orthorhombic VGeO₄ in Cmmm, No. 65 | MS2 | theoretical band gap E_g 0.00 eV
monoclinic Ge₂SiN₄ in Pm, No. 6 | LDA | theoretical band gap E_g 3.12 eV
zinc-blende AlP in F-43m, +2.25% shear strain between [110] and [001] | PBE0 | theoretical band gap E_g 2.98 eV [expt.: unstrained AlP (F-43m): band gap 2.45 eV (300 K, indirect absorption edge)]
RbKCa2F6 in Fm-3m | PBE | theoretical band gap E_g 6.26 eV
As₂S₃, two-dimensional (2D) nanosheet, ε_yy = +2%, other strain components zero, y in-plane and ⊥ shortest lattice vector | HSE06@PBE | theoretical band gap E_g 2.84 eV
TiSe₂, two-dimensional (2D) nanosheet, strained -2% along both in-plane axes | PBEsol | theoretical band gap E_g 0.00 eV
Rh2O3 in R-3c, +1.5% biaxial strain in the (10-10) plane | PBEsol | theoretical band gap E_g 0.52 eV [expt.: unstrained Rh2O3 (I, R-3c): band gap 1.4 eV]
trigonal ordered In₀.₅Al₀.₅Sb in P3m1, No. 156, -1% [112̄0] uniaxial strain | r2SCAN | theoretical band gap E_g 0.81 eV
rhombohedral In₂Ga₂As₃F₃ in R3, No. 146, with the lattice vectors of In₂Ga₂P₃F₃ | r2SCAN | theoretical band gap E_g 0.00 eV
monoclinic AlCl₃ in C2/m, No. 12, -0.5% [010] uniaxial strain | GW (G₀W₀@PBE) | theoretical band gap E_g 7.85 eV
trigonal TiSnS₄ in P3̄m1, No. 164, under 3 GPa | revPBE | theoretical band gap E_g 0.00 eV
pyrite-type PdSe₂, +2.4% [001] uniaxial strain | LDA (VWN) | theoretical band gap E_g 0.00 eV [expt.: unstrained PdSe2 (Pbca): band gap 0.4 eV (thermal gap)]
hexagonal CuAl in P6̄m2, No. 187, -2.25% [0001] uniaxial strain | PBE | theoretical band gap E_g 0.00 eV [expt.: unstrained CuAl (body-centered orthorhombic): band gap 0 eV (metallic, no gap)]
trigonal EuSnN₂ in P3m1, No. 156, (0001) biaxial strain, ε = +0.8% | r2SCAN | theoretical band gap E_g 0.00 eV
monoclinic MnFe₂CoB₂ in Cm, No. 8 | PBEsol | theoretical band gap E_g 0.00 eV
monoclinic CuGaW₂O₈ in C2/c, No. 15 | B3LYP | theoretical band gap E_g 2.01 eV
cubic NiCr₂O₄ in Fd3̄m, No. 227 | HSE06 | theoretical band gap E_g 0.00 eV [expt.: optical gap 1.8 eV (spinel, ceramic, 298 K, UV-Vis absorption)]
trigonal Cu₂ScGaO₄ in P3̄m1, No. 164 | GW (G₀W₀@PBEsol) | theoretical band gap E_g 1.95 eV
B2 NiAl, (001) biaxial strain, ε = +1.5% | revPBE | theoretical band gap E_g 0.00 eV [expt.: unstrained NiAl (CsCl structure, Pm-3m): band gap 0 eV (metallic, no gap)]
tetragonal ordered Ge₀.₇₅Sn₀.₂₅ in P4̄m2, No. 115, +2.4% [110] uniaxial strain | LDA | theoretical band gap E_g 0.00 eV
monoclinic Hf₂P₃I₃ in Pm, No. 6, (001) biaxial strain, ε = +1% | PBE+D3(BJ) | theoretical band gap E_g 0.20 eV
Gd3CSb in Pm-3m, +6.75% shear strain between [110] and [001] | LDA (VWN) | theoretical band gap E_g 0.00 eV
trigonal CoCuIn₃ in P3m1, No. 156, +2% biaxial (112̄0) strain at constant perpendicular cell length | PBE | theoretical band gap E_g 0.00 eV
trigonal ordered WS₁.₅Se₀.₅ in P3m1, No. 156 | PBE+D3(BJ) | theoretical band gap E_g 0.82 eV